Computed values

| Crystal | Symmetry | System | Theory | Remark | Result | measured |
|---|---|---|---|---|---|---|
| Si | Ia-3 | Nb_Si, on 1 of 64 sublattice sites | HSE06 | - | calculated HOMO-LUMO gap 0.000 eV | - |
| HgMg3Se2Te2 | Amm2 | - | MACE-MPA-0 (machine-learned potential) | - | formation energy -0.84 eV per atom | - |
| GaIn2La3Rh2 | Amm2 | - | HSE06 | - | longitudinal wave velocity of the polycrystalline aggregate 3.462 km/s; S-wave velocity of the polycrystalline material 1.741 km/s; elastic Debye temperature θD 198.8 K | - |
| BrClCsF | P63mc | - | r2SCAN | - | electron band mass 1.15 m_0 | - |
| Cu4Hf2Si4Ti | C2/m | neutral Cu_Si (next to 2 Cu, 4 Hf, 1 Si and 2 Ti), supercell of 33 atoms | r2SCAN | - | average outward movement of the atoms coordinating the defect site -0.002 Å; maximum atomic displacement in the host lattice 0.081 Å | - |
| CoHfNiZr | Amm2 | (110) surface plane, 3.8-Å-thick slab | PBEsol | - | surface formation energy 2.11 J/m2 | - |
| AgITe | C2/m | (100) surface plane, 10.9-Å-thick slab | TM | - | EA 4.93 eV | - |
| BaRh2Zn2 | I4/mmm | Sr_Ba, on 1 of 5 sublattice sites | PBEsol | - | electronic density of states near the Fermi level (within about 0.4 eV) 0.594 states/eV per atom | - |
| SrAgCu | I-4m2 | - | PET-MAD-S 1.6 (machine-learned potential) | - | lowest zone-center optical phonon frequency (negative if imaginary) 70.18 cm⁻¹ | - |
| Sc4ZrN5 | Immm | (010) surface, 8.9 Å film | r2SCAN | - | surface formation energy 1.45 J/m2 | - |
| Hg3S7SeZn5 | P3m1 | neutral Va_Zn (site 5 of 5), supercell of 48 atoms | PBEsol | doubtful: the moment doesn't fit the electron count, so bands are partly filled on this k-mesh | M_tot per cell 0.536 Bohr magnetons; maximum atom-resolved spin moment 0.057 Bohr magnetons | - |
| Bi2O6Sr | P-31m | (11-20) surface plane, 5.6-Å-thick slab | optB88-vdW | doubtful: it includes the strain energy of another functional's geometry | surface formation energy 1.05 J/m2 | - |
| H5MgRb3 | I4/mcm | Ga_Mg, on 1 of 4 sublattice sites | HSE06 | doubtful: it includes the strain energy of another functional's geometry | substitution energy 1.80 eV | - |
| Al4CoNi2 | R-3m | (0001) surface plane, 19.4-Å-thick slab | vdW-DF-cx | doubtful: it includes the strain energy of another functional's geometry | surface formation energy 1.97 J/m2 | - |
| N5Nb7Ta | Amm2 | neutral Va_Nb (site 4 of 4), supercell of 26 atoms | HSE06 | - | electronic density of states near the Fermi level (within about 0.4 eV) 0.337 states/eV per atom | - |
| MnZn | P4/mmm | - | r2SCAN | - | cell volume per atom 14.3 Å^3/atom | MnZn (Pm-3m): volume = 14.47 Å³/atom (diffraction) |